Calculated properties

crystal & space group & system & functional & remark & magnetic moment per atom [μB per atom] & measured \\
\hline
Ir$_5$Mn$_2$Rh$_5$ & Pmmm, No. 47 & - & vdW-DF-C09 & - & 0.32 & - \\
NdIrSb & I41md & - & MS-B86bl & - & 1.03 & - \\
Co$_2$La$_3$N$_6$ & I4/mmm, No. 139 & - & DFT-r2SCAN & - & 0.28 & - \\
STe$_3$VW & P3m1, No. 156 & fixed WMoSTe$_3$ cell & SCAN & - & 0.16 & - \\
Ga$_2$NiRh$_3$ & P$\bar{3}$m1, No. 164 & - & DFT-PBEsol & - & 0.14 & - \\
Fe3Pt & P2/m & - & PBEsol+SOC & - & 2.10 & Fe3Pt (Cu3Au (L1_2) type, ordered, Pm-3m): saturation moment per atom = 2.2 μB (extrapolated to 0 K, magnetization) \\
Co$_9$FePt$_2$ & P3m1, No. 156 & - & HSE03 & doubtful: the cell isn't fully relaxed & 1.82 & - \\
CCo$_2$MgRh & P4/mmm, No. 123 & +2.25% biaxial strain in (001), no Poisson relaxation & DFT-PBEsol & - & 0.21 & - \\
Co$_7$Nb$_2$ & C2/m, No. 12 & external pressure of 15 GPa & mBEEF & - & 0.85 & - \\
Cu3Au-type Ni$_3$Pt & - & [110]–[001] shear strain: +1.2% & DFT-PBEsol & - & 0.59 & unstrained Ni3Pt (Cu3Au type, Pm-3m): saturation moment per atom = 0.415 μB (0 K, ordered state) \\
MgMn$_3$Se$_2$Te$_2$ & P3m1, No. 156 & - & DFT-r2SCAN & - & 1.88 & - \\
CoNi$_5$O$_8$ & F$\bar{4}$3m, No. 216 & biaxially strained by -1% in the (111) plane & DFT-r2SCAN & doubtful: the cells may be in different spin or electronic states, so their differences needn't come from the stated change & 0.64 & - \\
Ag$_3$F$_7$Ru & Cm, No. 8 & - & DFT-r2SCAN & - & 0.18 & - \\
Ba4ZrSn2RuO12 & R-3m & - & DFT-PBEsol & - & 0.10 & - \\
Fe$_{10}$Si & C2/m, No. 12 & FM & DFT-r2SCAN & - & 2.29 & - \\
CaNiO$_2$ & P4/mmm, No. 123 & - & LDA+U & - & 0.00 & - \\
CoFe$_2$NiPt$_2$ & P4mm, No. 99 & - & WC & - & 1.48 & - \\
NiPt & P2/m, No. 10 & uniaxial [001] strain of +3%, laterally clamped & vdW-DF2 & - & 0.46 & unstrained Ni0.5Pt0.5 (alloy, Fm-3m): saturation moment per atom = 0.22 μB (average moment per atom) \\
CoPt$_7$ & I4/mmm, No. 139 & biaxially strained by +1.6% in the (001) plane & SOGGA & - & 0.45 & - \\
CuO$_8$V$_3$ & C2/m, No. 12 & - & DFT-r2SCAN & doubtful: the result may have an error that comes from the set-up or the analysis & 0.00 & - \\
Au$_2$GdLi & Fm$\bar{3}$m, No. 225 & - & DFT-r2SCAN & - & 1.90 & - \\
CrNbO$_6$Sr$_2$ & Fm$\bar{3}$m, No. 225 & ↑↓↑↓ spin stacking of (001) planes & r2SCAN+SOC & - & 0.00 & - \\
CrPt & P4/mmm & -1% uniaxial strain along [001] & mBEEF & - & 0.00 & - \\
CoMn$_4$Ta$_5$ & P4/mmm, No. 123 & external pressure of 16 GPa & DFT (LDA) & - & 0.09 & - \\
La2MnCuSi4 & Amm2 & - & DFT (LDA) & - & 0.26 & - \\
ordered EuMg$_{0.5}$Zn$_{0.5}$Al$_3$ & C222, No. 21 & biaxially strained by +3% in the (100) plane & HISS & - & 1.42 & - \\
VSnS3Se & P3m1 & - & TM & - & 0.19 & - \\
WCo3 & Pm-3n & spins alternating (111) planes & AM05 & - & 0.00 & - \\
Co$_5$CuNi & I4mm, No. 107 & - & TM & - & 1.30 & - \\
Fe$_2$IrRh$_6$Ti$_3$ & C2/m, No. 12 & - & DFT-PBEsol & - & 0.38 & - \\
B$_4$FeNi$_7$ & Cmm2, No. 35 & - & OFR2 & - & 0.18 & - \\
Br$_2$CoCuI$_2$ & P1, No. 1 & - & DFT (LDA) & - & 0.00 & - \\